[PBE+D3(BJ)] ordered GaSe0.875S0.125 [P3m1]: lattice constant a = 3.752 Å, lattice parameter c = 31.56 Å, mass density = 4.932 g/cm³, avg. NN distance rNN = 2.448 Å, distance from gallium to the closest atom in its first coordination shell = 2.391 Å, d_max from Ga to its first coordination shell = 2.471 Å
[LDA] BiSbSTe2 [R3m], +2.4% biaxial strain parallel to (0001) (remark: doubtful): directional harmonic mean hole mass ⟨1/mh*⟩⁻¹ = 0.157 m₀
[PBE+rVV10L] GaTiSb [Fdd2]: calculated band gap Eg = 0.00 eV
[r²SCAN] Ta2ZrHfO8 [Pm]: distance from hafnium to the closest atom in its first coordination shell = 2.052 Å, d_max from Hf to its first coordination shell = 2.218 Å
[PBEsol] GaInPAs [R3m]: atomic volume = 24.1 Å³ per atom
[PET-MAD-S 1.6 (machine-learned potential)] Ni3CoSi4 [Pm], +1% biaxial strain parallel to (100): atomic volume = 11.9 Å³ per atom
[MACE-MPA-0 (machine-learned potential)] Ta2NbCo9 [P4/mmm]: atomic volume = 12.2 Å³ per atom
[PBE] rock-salt NbC: atomic volume = 11.2 Å³ per atom; vs measured: volume = 11.16 Å³/atom (diffraction)
[GFN1-xTB (tight binding)] Bi2TeSe [P3m1]: arithmetic mean of the Voigt and Reuss shear moduli = 17.71 GPa, Hill-averaged Young's modulus = 48.58 GPa, single-crystal elastic constant C11 = 92.58 GPa, single-crystal elastic constant C12 = 46.64 GPa, single-crystal elastic constant C13 = 54.44 GPa, single-crystal elastic constant C33 = 73.64 GPa
[MACE-MPA-0 (machine-learned potential)] Ti2LaNaO6 [Cmmm]: ΔEf = -3.18 eV atom⁻¹
[PBE] CoPt5Mn6 [Pmmm]: atomic volume = 14.6 Å³ per atom
[LDA] TiZrHfN3 [P3m1], +1.6% biaxial strain parallel to (0001): electronic density of states near the Fermi level (within about 0.4 eV) = 0.342 states/eV per atom, E_strain = 8.545 meV/atom, mean in-plane normal stress in the tension-positive convention = 7.980 GPa
[r²SCAN] AlScY2O6 [P4/mmm]: atomic volume = 11.3 Å³ per atom
[PBEsol] ordered VGe0.5Sn0.5 [P3m1]: mass density = 6.494 g/cm³, avg. NN distance rNN = 2.525 Å, lattice constant a = 4.019 Å, lattice parameter c = 5.359 Å, mean V-site bond distance (CN = 4) = 2.587 Å
[PBEsol] CoNiSi2 [Pmm2]: magnetic moment = 0.07 μ_B/atom
[PBEsol] Pr2NiTiO6 [Fm-3m] (remark: doubtful): DOS(EF) = 2.281 states/eV per atom, spin polarization near the Fermi level = 100 %
[PBE] AlGaO3 [R3c]: ΔEf = -2.41 eV atom⁻¹
[vdW-DF] MgCdGe2P4 [I-4]: electron effective mass m* = 0.15 m₀
[PBEsol] Mn2SeTe [P-6m2], on the lattice of Mn2STe: ⟨vF⟩ = 3.422 10⁵ m/s, highest spin moment of any atom = 3.691 μ_B
[PBEsol] SnMg4SiO8 [P3m1], ε_[0001] = +1.5%, uniaxial: frequency of the lowest Γ-point optical mode (negative values denote imaginary frequencies) = 90.80 cm-1, relative permittivity εr (electronic contribution, averaged over directions) = 3.260, orientationally averaged refractive index in the long-wavelength limit = 1.806, linear birefringence (e-ray index minus o-ray index) = 0.071
[PBEsol] InAlAsBi [R3m] (remark: doubtful): arithmetic mean of the Voigt and Reuss shear moduli = 22.63 GPa, Hill-averaged Young's modulus = 58.88 GPa, single-crystal elastic constant C11 = 83.04 GPa, single-crystal elastic constant C12 = 37.39 GPa, single-crystal elastic constant C13 = 27.30 GPa, single-crystal elastic constant C33 = 93.34 GPa
[r²SCAN] HfPbSr2O6 [Fm-3m]: ΔEf = -2.79 eV atom⁻¹
[LDA] SnSi2CGe2 [P3m1], +2% biaxial strain parallel to (0001): E_strain = 10.40 meV/atom, mean in-plane normal stress in the tension-positive convention = 4.290 GPa
[PBE0] In4Te2SeS [P3m1], (0001) plane strained biaxially by -4.5%, remaining dimensions unchanged: calculated band gap Eg = 1.63 eV
[LDA] Sn2HfSSe5, ultrathin sheet, in-plane εxx = εyy = +1.5%: calculated smallest valence-to-conduction band gap at the same k-point = 0.853 eV
[Tersoff (force field)] GeSi4 [R3m], +2% uniaxial strain along [0001]: atomic volume = 20.8 Å³ per atom
[r²SCAN] ZnS [P63/mmc]: energy difference ΔE with respect to the P63mc phase = 339.5 meV/atom
[EAM (force field)] Al2WTi [P4/mmm] (remark: without LO-TO splitting): highest Γ-point phonon frequency = 276 cm-1
[PBEsol] InMn2NaTe4 [I-42m]: calculated band gap Eg = 1.04 eV
[PBE] delafossite-type TaCuN2, -3% uniaxial deformation along [1-100], cell otherwise fixed: directional harmonic mean hole mass ⟨1/mh*⟩⁻¹ = 0.322 m₀, E_strain = 13.48 meV/atom, uniaxial stress σ (positive in tension) = -11.41 GPa
[r²SCAN] WSe3 [P-421m] (remark: doubtful: it includes the strain energy of another functional's geometry): ΔEf = 0.21 eV atom⁻¹
[PBEsol+D3(BJ)] cubic CdF2, -3.6% biaxial strain parallel to (001): εs = 7.1; vs measured: unstrained CdF2 (fluorite, Fm-3m): static permittivity = 8.3